Ga₂PCl (space group R3m, rhombohedral); rev-vdW-DF2 (remark: doubtful); hole mass (harmonic mean over directions): 1.028 m_e
daubréelite (iron chromium sulfide), pressurized to 4 GPa; DFT-PBE; density of states within about 0.4 eV of the Fermi level: 0.472 states/eV per atom; spin polarisation near the Fermi level: 82.14 %; largest spin moment on one atom: 2.895 μB [measured: FeCr2S4 (Fd-3m) at ambient pressure: ordered moment = 4.2 μB (powder, for Fe, neutron diffraction)]
theta-TaN (space group P-6m2); DFT (r2SCAN) (remark: without LO-TO splitting); top optical phonon: 548 cm⁻¹
ordered Mg₀.₂₅Zn₀.₇₅S (space group P3m1, trigonal), (0001) plane strained biaxially by -1.5%; PET-OMat-S (machine-learned potential); lowest optical phonon at the zone centre (negative if imaginary): 52.68 cm⁻¹
La2RuGaO6 (space group I4/m); DFT (r2SCAN); net moment: 0.10 μB per atom
BiHg₂ (space group P6/mmm, hexagonal); DFT-PBE; volume: 28.0 Å³ per atom
HgBaO₂ (space group P3₁21, trigonal); DFT-PBEsol; volume: 19.5 Å³ per atom [measured: HgBaO2 (P6322): volume = 20.59 Å³/atom (diffraction)]
germanium nitride (space group I4̄3d, cubic); MACE-MPA-0 (machine-learned potential); volume: 11.8 Å³ per atom
TlAl2CAs (space group P4mm), +2% biaxial strain in the (001) plane; DFT-PBEsol; volume: 20.5 Å³ per atom
Li2PtMnF7 (space group Imma); PBE+U; largest spin moment on one atom: 4.660 μB
Zn₃SeTe₂ (space group P3m1, trigonal); PBEsol+D3; elastic constant C13: 38.30 GPa; elastic constant C33: 96.28 GPa; elastic constant C44: 18.16 GPa; Poisson's ratio (Hill average): 0.338; longitudinal speed of sound in a polycrystal: 3.923 km/s; transverse speed of sound in a polycrystal: 1.943 km/s
Cd₃SeTe₂ (space group I4̄m2, tetragonal), -3.6% uniaxial deformation along [100]; DFT-PBE (remark: doubtful: the gap is so narrow that the bands may be inverted); mean electron mass: 0.04 electron masses
cubic perovskite potassium manganese fluoride; hybrid DFT (HSE06); net moment: 0.00 μB per atom
ZnBe₅O₆ (space group Cm, monoclinic), (001) plane strained biaxially by -1%; DFT-PBE; volume: 7.7 Å³ per atom
Ga₂NiRu (space group P4/mmm, tetragonal), strained +3% in shear between [100] and [001]; DFT-PBEsol; density of states at the Fermi level: 0.339 states/eV per atom; mean Fermi velocity: 5.512 10⁵ m/s
Co₂Fe (space group C2/m, monoclinic), (001) plane strained biaxially by +1.5%; DFT-PBEsol; calculated band gap: 0.00 eV